DFT results

Experimentally, unstrained Pb3O4 (P42/mbc) has a volume of 18.20 Å³/atom (293 K, diffraction). DFT (PBEsol) gives tetragonal lead(II,IV) oxide (-1% uniaxial deformation along [100]) a volume of 18.5 Å³ per atom.
GFN1-xTB (tight binding) gives Pt2SSe3 (space group Pm) (remark: doubtful: it relaxed to a cell whose proportions differ from the given one's by over 8%) a volume of 19.1 Å³ per atom.
DFT (PBE) predicts that RuSi2 (space group No. 225) has a volume of 15.3 Å³ per atom.
Experimentally, VO2 (P21/c) has a volume of 9.79 Å³/atom (diffraction). DFT (PBE) gives vanadium dioxide (VO2) (space group No. 141) a volume of 11.0 Å³ per atom.
PET-MAD-S 1.6 (machine-learned potential) gives InGa2B2As5 (space group No. 119) a volume of 19.8 Å³ per atom.
AM05 gives Ir2PtNiSi4 (space group Pm) (-2% biaxial strain in the (100) plane) a volume of 13.4 Å³ per atom.
Measurements on unstrained MnSnO3 (R-3) find a volume of 12.02 Å³/atom (diffraction). PET-OMat-S (machine-learned potential) predicts that ilmenite-type manganese metastannate (+3% biaxial strain parallel to (0001)) has a volume of 13.0 Å³ per atom.
DFT (r2SCAN) gives WCu5 (space group No. 182) (at a pressure of 6 GPa) a volume of 12.0 Å³ per atom.